α-NaSbS$_{2}$ by HSE → calculated direct band gap 1.57 eV [experiment: NaSbS2 (alloy, Fm-3m): smallest direct gap = 2.0 eV (film, optical absorption)]
La3Ge5 (Fdd2), (031) surface by r²SCAN → γ$_{surf}$ 0.81 J/m^2
PdBaGe$_{2}$ (Pmmn) by r2SCAN+rVV10 → net magnetic moment μ 0.00 μB per atom
Lu2CdSe4 (Fd-3m) by r2SCAN+rVV10 → bulk modulus 63 GPa
Sr$_{3}$Li$_{4}$P$_{4}$ (Immm) by r²SCAN → elastic shear modulus 40 GPa, Young's modulus 94 GPa
WCu$_{2}$O$_{4}$ (P-1) by r²SCAN → elastic shear modulus 25 GPa, Young's modulus 66 GPa
CaTi2SnO6 (Pmc21), (210) surface by r²SCAN → γ$_{surf}$ 0.85 J/m^2
ScZr2Co (Pnma), (021) surface, no spin by r²SCAN → workfunction 3.67 eV
TlRuLa$_{3}$ (P6$_{3}$/m), neutral lanthanum vacancy (V$_{La}$) by r²SCAN → M$_{tot}$(with vacancy) − M$_{tot}$(pristine) 0.00 Bohr magnetons
half-Heusler RhZrSb(100) surface by r2SCAN+rVV10 → γ$_{surf}$ 2.03 J/m^2
Zn$_{3}$Hf$_{3}$N(111) surface (Fd-3m) by GGA-PBEsol → γ$_{surf}$ 2.03 J/m^2
NiCoY (Imma) by r²SCAN → net magnetic moment μ 0.00 μB per atom
BeZn$_{15}$Hg$_{8}$Mg$_{8}$Se$_{32}$ (P-4) by HSEsol → calculated bandgap energy 1.95 eV
NbTi$_{3}$O (Pm-3m) by r²SCAN → bulk modulus 172 GPa
GeTe$_{2}$O$_{6}$ (P2$_{1}$/c) by HSE → net magnetic moment μ 0.00 μB per atom
La$_{2}$PbSe$_{4}$ (I-42d) by the study of doping limits (r2SCAN+rVV10, against HSE06's band edges) → n-type doping limit below the CBM 0.68 eV, p-type pinning level E$_{pin}$ − E$_{VBM}$ 1.38 eV
Ag$_{2}$GeTe$_{3}$ (Imm2) by r2SCAN+rVV10 → calculated bandgap energy 0.00 eV [experiment: Ag2GeTe3 (phase not stated): band gap = 0.25 eV (thermal gap, transport)]
ordered AgTe$_{0.5}$Se$_{1.5}$ (Cc) by r2SCAN+rVV10 → elastic shear modulus 18 GPa, Young's modulus 43 GPa
AuTb2Sb4 (P-4m2) by r2SCAN+rVV10 (remark: another defect is cheaper) → minimum site-exchange energy of two unlike atoms 1.34 eV
cubic AlK$_{3}$F$_{6}$ by DD-RSH-CAM → calculated DD-RSH-CAM band gap 13.52 eV
Ce$_{5}$Si$_{3}$ (I4/mcm) by r²SCAN → elastic shear modulus 38 GPa, Young's modulus 94 GPa
BaZnAs2O7 (P21/c), (011) surface by r²SCAN → γ$_{surf}$ 0.67 J/m^2
K2S2 (P-62m) by r2SCAN+rVV10 (remark: with most of the surface rearranged) → elongation of the Wulff shape 1.06, Wulff shape flatness 1, Wulff area ratio A$_{hkl}$/A$_{total}$ for the dominant form 48 %, mean specific surface energy of the Wulff polyhedron 0.35 J/m^2, E$_{f}$ of a 5 nm nanoparticle -1.035 eV atom⁻¹, Wulff crystal sphericity 0.94
TiZrPb$_{2}$O$_{6}$ (P4mm), hydrogen in an interstitial position (H$_{i}$) by r²SCAN (remark: may include the filling of a band) → E$_{b}$ of one added H atom -1.31 eV